{"formula": "Hf6Fe5Ni", "sg": "Immm", "case": "(001) surface, 6.6 Å film", "xc": "GGA-PBEsol", "density of states within about 0.2 eV of the Fermi energy [states/eV per atom]": 1.133, "degree of spin polarisation around E_F [%]": -33.87, "largest local spin magnetic moment μ_spin [μB]": 0.843}
{"formula": "Ti3Se", "sg": "Cmcm, No. 63", "xc": "LDA", "density of states within about 0.2 eV of the Fermi energy [states/eV per atom]": 0.843}
{"formula": "Hf3Cu", "sg": "P4/mmm, No. 123", "case": "(110) slab, t_film = 6.6 Å", "xc": "rev-vdW-DF2", "density of states within about 0.2 eV of the Fermi energy [states/eV per atom]": 1.438}
{"formula": "La2RhPtP2", "sg": "P-6m2, No. 187", "case": "(11-20) slab, t_film = 8.3 Å", "xc": "LDA", "density of states within about 0.2 eV of the Fermi energy [states/eV per atom]": 0.617}
{"formula": "La5AgIn4", "sg": "P4/mmm", "case": "(110) surface, 10.4 Å film", "xc": "GGA-PBEsol", "density of states within about 0.2 eV of the Fermi energy [states/eV per atom]": 1.004}
{"formula": "SrMgAg2Ga2", "sg": "P-3m1", "case": "(11-20) surface, 9.0 Å film", "xc": "r²SCAN", "remark": "doubtful", "density of states within about 0.2 eV of the Fermi energy [states/eV per atom]": 0.481}
{"formula": "BaPd8P2", "sg": "C2/m, No. 12", "case": "(001) slab, t_film = 22.5 Å", "xc": "HSE", "density of states within about 0.2 eV of the Fermi energy [states/eV per atom]": 0.268}
{"formula": "Ca2Mg3La", "sg": "P4/mmm, No. 123", "case": "(110) slab, t_film = 11.0 Å", "xc": "LDA", "density of states within about 0.2 eV of the Fermi energy [states/eV per atom]": 1.153}
{"formula": "Al2C", "sg": "P-3m1", "case": "(11-20) surface, 6.2 Å film", "xc": "LDA", "density of states within about 0.2 eV of the Fermi energy [states/eV per atom]": 0.214}
{"formula": "Pd2Ga2Al", "case": "(10-10)-cut slab, ca. 11 Å thick, in the ordered crystal's own setting, outermost Ga sites occupied by Zn", "xc": "GGA-PBEsol", "density of states within about 0.2 eV of the Fermi energy [states/eV per atom]": 0.421}
{"formula": "ScPtSn", "sg": "P63mc, No. 186", "xc": "HSE", "density of states within about 0.2 eV of the Fermi energy [states/eV per atom]": 0.559}
{"formula": "NbAu", "sg": "Cmme, No. 67", "case": "(100) slab, t_film = 5.4 Å", "xc": "MS-PBEl", "density of states within about 0.2 eV of the Fermi energy [states/eV per atom]": 0.739}
{"formula": "FePbO3", "sg": "R-3", "xc": "OFR2", "density of states within about 0.2 eV of the Fermi energy [states/eV per atom]": 0.471, "degree of spin polarisation around E_F [%]": -100, "largest local spin magnetic moment μ_spin [μB]": 1.617, "observed": "FePbO3 (charge-ordered orthorhombic perovskite superstructure, Cmcm): ordered moment = 3.8 μB (for Fe, 2 K, neutron powder diffraction)"}
{"formula": "Ti3Ir2CuGaAl2", "sg": "Amm2, No. 38", "xc": "HSE", "density of states within about 0.2 eV of the Fermi energy [states/eV per atom]": 0.274}
{"formula": "SrAu4ZnIn", "sg": "I-4m2, No. 119", "case": "(100) slab, t_film = 3.5 Å", "xc": "GGA-PBEsol", "remark": "doubtful", "density of states within about 0.2 eV of the Fermi energy [states/eV per atom]": 0.349}
{"formula": "Ni3P", "case": "(001)-cut slab, thickness of about 10 Å, with substitution of the outermost Ni by Cu", "xc": "GGA-PBEsol", "density of states within about 0.2 eV of the Fermi energy [states/eV per atom]": 0.465}